| Crystal | Symmetry | System | Functional | Remark | Highest optical phonon frequency at Γ [cm^-1] | observed |
|---|---|---|---|---|---|---|
| hcp Sc | P63/mmc | - | PET-OMAD-S (machine-learned potential) | without LO-TO splitting | 190 | highest zone-centre phonon 230.5 cm⁻¹ (inelastic neutron scattering) |
| GeSnO4 | P6_3mc, hexagonal | - | r2SCAN meta-GGA | without LO-TO splitting | 1050 | - |
| Nb3CrC2 | Cm | - | PET-OMat-S (machine-learned potential) | without LO-TO splitting | 706 | - |
| HfNb3S8 | I-42m, tetragonal | - | PET-OMat-S (machine-learned potential) | without LO-TO splitting | 383 | - |
| ZrSSe | C2/m | - | GFN1-xTB (tight binding) | doubtful: it relaxed to a cell whose proportions differ from the given one's by over 8%; without LO-TO splitting | 275 | - |
| Na2PtCl6 | Fm-3m | - | DFT (PBEsol) | without LO-TO splitting | 360 | - |
| AlInO3 | R3c | -4.5% uniaxial strain along [11-20] | DFT-LDA | without LO-TO splitting | 724 | - |
| Al2PSb | R3m | at 2 GPa | PET-OMat-S (machine-learned potential) | without LO-TO splitting | 418 | - |
| RbLiFBr | R3m, rhombohedral | - | SevenNet-l3i5+D3(BJ) (machine-learned potential) | without LO-TO splitting | 310 | - |
| HfGeO4 | R-3m, rhombohedral | - | PET-OMat-S (machine-learned potential) | without LO-TO splitting | 1018 | - |
| vacancy-ordered double perovskite Cs2SnI6 | - | -1% uniaxial strain parallel to [001] | DFT (PBEsol) | without LO-TO splitting | 158 | - |
| ZrSiO4 | Cmmm, orthorhombic | constrained to the TiSiO4 lattice | PET-MAD-S 1.6 (machine-learned potential) | without LO-TO splitting | 1015 | unstrained ZrSiO4 (zircon, tetragonal, I41/amd): highest zone-centre phonon 1008 cm⁻¹ (Raman spectroscopy) |